Co3GeSi2 (No. 191) by DFT-r2SCAN => mean atomic volume 12.6 Å^3/atom
imiterite (Ag2HgS2) (P21/c) by r2SCAN+rVV10 => mean atomic volume 20.2 Å^3/atom [expt.: volume = 20.34 Å³/atom (diffraction)]
CdI2-type rhodium ditelluride by rev-vdW-DF2 => mean atomic volume 24.2 Å^3/atom [expt.: RhTe2 (Pa-3): volume = 22.27 Å³/atom (diffraction)]
Zr2Ni2Ag (No. 127) by DFT-r2SCAN => mean atomic volume 16.5 Å^3/atom
Mg15Ga (No. 187) by DFT-r2SCAN => mean atomic volume 22.0 Å^3/atom
La12Ag3InGe4S28 (P3), no spin by r2SCANh => mean atomic volume 23.5 Å^3/atom
La5In2Ge (No. 55) by DFT-r2SCAN => mean atomic volume 31.8 Å^3/atom
AgBiBr4 (No. 13) by r2SCAN+rVV10 => mean atomic volume 31.0 Å^3/atom